Within DFT-PBEsol, the (10-10) surface of PtAu (R-3m) (5.7 Å film) is found to have a workfunction of 5.56 eV.
The (10-11) face of Ge$_{2}$Sn (P-3m1, trigonal) (7.0-Å-thick slab passivated with hydrogen) was studied in DFT-PBE, where its workfunction equals 4.29 eV.
The (11-20) face of Al$_{2}$CS (R3m, rhombohedral) (5.2 Å thick film) was studied in DFT-PBEsol, where its workfunction equals 4.43 eV.
Within DFT-PBE, the (0 1 0) face of BeNi$_{3}$Al$_{2}$ (Cmmm, orthorhombic) (6.0 Å thick film) is found to have a workfunction of 4.61 eV.
An isolated sheet of WZrS$_{3}$Te was studied in DFT-PBEsol (remark: doubtful), where its workfunction equals 5.31 eV.
Within DFT-PBE, the (0 0 1) face of rock-salt indium(III) nitride (Fm-3m, cubic) (11.6 Å thick film) (remark: doubtful) is found to have a workfunction of 4.20 eV.
A (111) slab of copper (film thickness ~8 Å) was studied in DFT-PBE, where its workfunction equals 4.87 eV.
Within DFT-PBE, a sheet of NbWS4 is found to have a workfunction of 5.91 eV.
The (10-10) surface of delta′-NbN (P63/mmc) (10.3 Å film) was studied in DFT-PBE, where its workfunction equals 3.69 eV. Measurements on NbN (phase not stated) find a work function of 3.92 eV.
The (0 0 1) face of PdSn$_{4}$ (Ccce, orthorhombic) (13.1 Å thick film) was studied in DFT-r2SCAN, where its workfunction equals 4.37 eV.
Within DFT-r2SCAN, the (11-20) face of ZrNbN$_{2}$ (P-6m2, hexagonal) (9.2 Å thick film) is found to have a workfunction of 3.88 eV.
Within DFT-r2SCAN, the (0 1 0) face of TiNbMo$_{2}$ (Imm2, orthorhombic) (6.7 Å thick film) is found to have a workfunction of 4.56 eV.
Within WC, the (0 0 1) face of rutile molybdenum(IV) oxide (5.4 Å thick film) is found to have a workfunction of 4.13 eV. In the lab, MoO2 (monoclinic distorted rutile, P21/c) shows a work function of 5.15 eV (VLEED).
Within DFT-PBE, the (110) surface of MnZn (Pm-3m) (8.3 Å film) is found to have a workfunction of 4.37 eV.
Within DFT-PBEsol, the (0 0 1) face of Cd$_{2}$As$_{3}$I (C2/c, monoclinic) (15.6 Å thick film) is found to have a workfunction of 4.84 eV.
The (1 1 1) face of CoCu$_{2}$ (Fm-3m, cubic) (6.4 Å thick film) was studied in DFT-PBEsol (remark: doubtful: the cells may differ in a second way, such as a distortion that only some of them made, so their differences needn't come from the stated change), where its workfunction equals 3.75 eV.